First-principles data

According to r2SCAN+rVV10, Mg2Ga2Se5 (P-3m1) has a ΔE_f of -1.04 eV/atom.

At the DFT-r2SCAN level, HfZr2N4 (Cmcm) shows a ΔE_f of -1.77 eV/atom.

According to DFT-r2SCAN, AgHg2BS4 (Pmn21) has a ΔE_f of -0.28 eV/atom.

At the DFT-r2SCAN level, Cu2GaBS4 (I-4) shows a ΔE_f of -0.57 eV/atom.

At the DFT-r2SCAN level, La2GeO4(CO3) (P-1) shows a ΔE_f of -2.75 eV/atom.

According to r2SCAN+rVV10, Mg4TeSe2S (P-4m2) has a ΔE_f of -1.37 eV/atom.

At the DFT-r2SCAN level, AgMnSnS4 (Imma) shows a ΔE_f of -0.58 eV/atom.

According to DFT-r2SCAN, Ag2TiTeO6 (R3) has a ΔE_f of -1.48 eV/atom.

According to r2SCAN+U, SrCo4O8 (C2/m) has a ΔE_f of -1.45 eV/atom.

At the DFT-r2SCAN level, Aurivillius-phase SrBi2Nb2O9 (Cmc2_1) shows a ΔE_f of -2.50 eV/atom.

According to DFT-r2SCAN, Na2Dy2B2TeO10 (P21/c) has a ΔE_f of -2.66 eV/atom.

According to DFT-r2SCAN, La3AlTiS7 (P6_3) has a ΔE_f of -2.14 eV/atom.

According to r2SCAN+U, Zn2Fe3CrO8 (R-3m) has a ΔE_f of -1.84 eV/atom.

At the DFT-r2SCAN level, Sc10RuAg3 (P6_3/mmc) shows a ΔE_f of -0.27 eV/atom.

At the DFT-r2SCAN level, Zr4NbC5 (I4/mmm) shows a ΔE_f of -0.93 eV/atom.

According to DFT-r2SCAN, Cu6ScO8 (Fm-3m) has a ΔE_f of -1.24 eV/atom.

At the DFT-r2SCAN level, Lu2Mo3O12 (C2/c) shows a ΔE_f of -2.70 eV/atom.

At the DFT-r2SCAN level, LiCaMgSiN3 (C2/m) shows a ΔE_f of -1.20 eV/atom.

At the DFT-r2SCAN level, ThCr2Si2-type LaNi2As2 shows a ΔE_f of -0.90 eV/atom.

At the r2SCAN+rVV10 level, Ba2CaIn2P4 (C2/m) shows a ΔE_f of -1.01 eV/atom.

According to DFT-r2SCAN, double perovskite Sr2MgUO6 has a ΔE_f of -3.31 eV/atom.

According to DFT-r2SCAN, Ba2LaCu2TaO8 (P4/mmm) has a ΔE_f of -2.65 eV/atom.

According to DFT-r2SCAN, K3HoV2O8 (P-3m1) has a ΔE_f of -2.81 eV/atom.

According to DFT-r2SCAN, YBiV2O8 (I-4m2) has a ΔE_f of -2.70 eV/atom.

Measurements on NdS2 (phase not stated) find a formation enthalpy of -138.8 kcal/mol (298 K). At the DFT-r2SCAN level, NdS2 (P2_1/c) shows a ΔE_f of -2.03 eV/atom.

Experimentally, Na3AlH6 (P21/c) has a formation enthalpy of -238 kJ/mol, or -0.247 eV per atom. At the DFT-r2SCAN level, Na3AlH6 (P21/c) shows a ΔE_f of -0.27 eV/atom.

According to DFT-r2SCAN, Sr6Fe(CN2)2N3 (P21212) has a ΔE_f of -0.86 eV/atom.

At the DFT-r2SCAN level, Bi2P4O13 (C2/c) shows a ΔE_f of -2.15 eV/atom.

According to DFT-r2SCAN, Ag8OF6 (R-3) has a ΔE_f of -0.94 eV/atom.

At the r2SCAN+rVV10 level, Sn3GeTe4 (R3m) shows a ΔE_f of -0.21 eV/atom.

According to r2SCAN+U+rVV10, K3Mn2Cl7 (I4/mmm) has a ΔE_f of -1.95 eV/atom.

At the DFT-r2SCAN level, Zn2In2O5 (R3m) shows a ΔE_f of -1.66 eV/atom.